compound	symmetry	lab value	functional	volume [Å³/atom]
LuPb2TaO6	R3	-	DFT (PBEsol)	15.2
hexagonal MnTe	-	volume = 25.20 Å³/atom (diffraction)	r2SCAN meta-GGA	24.5